Formula & Symmetry & Case & Method & Remark & Result & experimental value \\
\hline
intermetallic TaRu$_{8}$ & I4/mmm & - & r2SCAN meta-GGA & - & mean atomic volume 14 A^3/atom & - \\
Ca2TeF2 & P-3m1 & -1.5% biaxial strain in the (11-20) plane, other dimensions held & HSE06 hybrid DFT & - & calculated E$_{g}$ (direct) 2.467 eV; ΔE vs. the undeformed cell 4.010 meV atom⁻¹; mean in-plane stress (negative in compression) -2.107 GPa & - \\
chromium(II) sulfide (CrS) & P6$_{3}$/mmc & +2.4% (0001) biaxial strain, out-of-plane dimension fixed & MACE-MPA-0 (machine-learned potential) & doubtful: it relaxed to a cell whose proportions differ from the given one's by over 8% & ΔE vs. the undeformed cell 7.795 meV atom⁻¹; mean in-plane stress (negative in compression) 3.252 GPa & - \\
aluminum zirconium carbide Al$_{4}$Zr$_{2}$C$_{5}$ & R-3m & +1% uniaxial deformation along [1-100] & SevenNet-0 (machine-learned potential) & - & mean atomic volume 12 A^3/atom & unstrained Al4Zr2C5 (R3m): volume 11.86 Å³/atom (diffraction) \\
Li$_{2}$MnSiSe$_{4}$ & I-42m & - & r2SCANh & - & calculated E$_{g}$ 2.9 eV & - \\
C$_{8}$Br$_{8}$O$_{2}$Te$_{2}$ & P-1 & - & HSE06+D3 & - & calculated E$_{g}$ 1.6 eV & - \\
SrPbGeSe$_{4}$ & Ama2 & +1.2% shear, axes [100] and [010] & r2SCAN meta-GGA & - & median optical transition energy E$_{med}$ 4.625 eV; ΔE vs. the undeformed cell 0.143 meV atom⁻¹; shear stress component 0.139 GPa & - \\
Li6PO5I & F-43m & +1% biaxial strain in the (001) plane & HSE06 hybrid DFT & - & calculated E$_{g}$ (direct) 6.904 eV; ΔE vs. the undeformed cell 0.671 meV atom⁻¹; mean in-plane stress (negative in compression) 1.210 GPa & - \\
D03 Fe$_{3}$Ge & - & - & r2SCAN meta-GGA & - & density of states within about 0.2 eV of the Fermi energy 0.672 states/eV per atom; average Fermi velocity 4.213 10⁵ m/s; spin polarisation of the electronic states near the Fermi level -40.26 %; largest local magnetic moment (spin contribution) 2.621 μB & Fe3Ge (Pm-3m): ordered moment 2.2 μB (for Fe, by magnetisation measurements) \\
SiSb$_{3}$ & R-3m & - & PET-MAD-S 1.6 (machine-learned potential) & - & c$_{44}$ 2.52 GPa; Poisson's ratio ν$_{H}$ in the Hill approximation 0.348 & - \\
lead beryllium zinc sulfide PbBeZn$_{2}$S$_{4}$ & P3m1 & - & r2SCAN meta-GGA & - & direction-averaged hole mass m$_{h}$ (harmonic mean) 0.554 m0 & - \\
C$_{6}$H$_{6}$BrN & P2$_{1}$/m & at p = 6 GPa & PBEsol+D3 & doubtful & direction-averaged hole mass m$_{h}$ (harmonic mean) 2.518 m0 & - \\